1. TaV3C4 in #221: HSE06 v_L (polycrystal) 8.961 km/s, S-wave velocity of the polycrystalline material 5.482 km/s, Debye temperature (elastic) 854.2 K
2. BaAu2HfSe3S in #1: BEEF-vdW m_h* (harmonic average over directions) 0.825 m_0
3. TiPt2Se6 in #164, at 2 gigapascals: MS-B86bl N(E) within ~0.2 eV of E_F 0.220 states/eV per atom
4. Ag2O3 in Fdd2: PBEsol+U+D3 volume per atom 12.1 A^3/atom; vs experiment: volume 12.36 Å³/atom (diffraction)
5. Be5MgS4Te2 in #156: PBEsol m_e* 0.61 m_0
6. TiRu4Al3 in #139: N12 formation energy from the elements -0.71 eV atom⁻¹
7. In2GaTe3 in #164, -1% equibiaxial strain in (0001): optB86b-vdW N(E) within ~0.2 eV of E_F 0.395 states/eV per atom
8. KTaO3 in Pm-3m, +1.2% uniaxial strain along [001]: PBEsol (remark: without LO-TO splitting) maximum zone-center phonon frequency (no LO-TO splitting) 528 1/cm; vs experiment: unstrained KTaO3 (Pm-3m): highest zone-centre phonon 543 cm⁻¹ (powder, 300 K, infrared reflectivity)
9. tetragonal scheelite lutetium orthoniobate, +1% biaxial strain parallel to (001), zero out-of-plane strain: PBEsol (remark: without LO-TO splitting) maximum zone-center phonon frequency (no LO-TO splitting) 774 1/cm
10. CaZn2WAs4 in #121: r²SCAN+SOC N(E) within ~0.2 eV of E_F 0.076 states/eV per atom
11. SnB2TiS6 in #148, -0.5% equibiaxial strain in (0001): HSE06 strain perpendicular to the (0001) plane 0.655 %
12. BeGa2SiN4 in #121: rSCAN calculated smallest valence-to-conduction band gap at the same k-point 3.964 eV
13. hexagonal magnesium boronitride, +0.8% equibiaxial strain in (10-10): HSE06 calculated energy gap 2.59 eV
14. Sn2TiS2Se4 in #164, +1.5% equibiaxial strain in (0001): r²SCAN+D3(BJ) strain perpendicular to the (0001) plane -1.050 %
15. Rb3K3Hg3Te2Se in #44: SevenNet-l3i5+D3(BJ) (machine-learned potential) (remark: doubtful: it relaxed to a cell whose proportions differ from the given one's by over 8%) volume per atom 35.7 A^3/atom
16. ZrPdSn in P63mc: PBEsol (remark: doubtful) room-temperature resistivity 48.5 uOhm cm
17. MgHg4SeTe4 in #44: r²SCAN+rVV10 volume per atom 33.0 A^3/atom
18. fluorite thorium(IV) oxide, at 9 gigapascals: PBEsol (remark: without LO-TO splitting) maximum zone-center phonon frequency (no LO-TO splitting) 478 1/cm; vs experiment: ThO2 (Fm-3m): highest zone-centre phonon 466 cm⁻¹ (by Raman spectroscopy, on a single crystal)
19. NiWF6 in R-3: r²SCAN+rVV10 volume per atom 12.2 A^3/atom
20. TiAuGa in #216, -1.2% equibiaxial strain in (001): PBEsol strain-induced change in total energy 2.301 meV/atom, direction-averaged in-plane stress σ_ip (positive for tension) -1.659 GPa
21. TiAgZnCd in P4mm: PET-OMAD-S (machine-learned potential) formation energy from the elements -0.10 eV atom⁻¹
22. NbMoSi4 in C2/m: optB88-vdW (remark: doubtful: it includes the strain energy of another functional's geometry) formation energy from the elements -0.25 eV atom⁻¹
23. Ca2InGaN2 in #99, at 9 gigapascals: PBEsol N(E) within ~0.2 eV of E_F 0.135 states/eV per atom
24. Sc3In in #194, in the Ti3In lattice: PBEsol min. optical phonon freq. at Γ (imag. as negative) 90.53 1/cm